First-principles data

## cadmium(II) sulfide (CdS) (P3m1, No. 156)
r2SCAN meta-GGA results
theoretical bandgap energy: 1.56 eV
lab value: CdS (P63mc): band gap = 2.42 eV (bulk)

## CoPt3GeSi3 (Pm, No. 6)
PW91 results
theoretical bandgap energy: 0.00 eV

## Zn4SiS6 (Cc)
HSE06@PBE results
theoretical bandgap energy: 2.73 eV

## lanthanum tantalate (LaTaO4) (I-4m2, No. 119)
PBE0@PBE results
theoretical bandgap energy: 4.86 eV

## Mg5Se2Te3 (C2/m), +1.12% shear strain between [100] and [010]
PBEsol+D3(BJ) results
theoretical bandgap energy: 0.79 eV

## Y4As2Te3 (P-43m, No. 215)
revPBE results
theoretical bandgap energy: 0.29 eV

## MgZn2O3 (Cm, No. 8), +2% (010) biaxial strain, out-of-plane dimension fixed
HSE06@PBE results
theoretical bandgap energy: 2.98 eV
lab value: MgZn2O3 (alloy, P63mc): band gap = 3.99 eV (film, optical transmission)

## Si4GeC2Sn (Cm, No. 8)
DFT-LDA results
theoretical bandgap energy: 0.00 eV

## Cd3S3O10 (P21)
r2SCAN+D4 results
theoretical bandgap energy: 4.10 eV

## In2S2Te (I4/mmm, No. 139)
PBE+D3 results
theoretical bandgap energy: 0.00 eV

## Li2TaNbO6 (R3, No. 146), under biaxial strain of -0.75% in the (0001) plane
HSE06@PBE results
theoretical bandgap energy: 5.98 eV

## RbAg4In6 (P-6m2, No. 187), pressure: 8 GPa
SCAN results
theoretical bandgap energy: 0.00 eV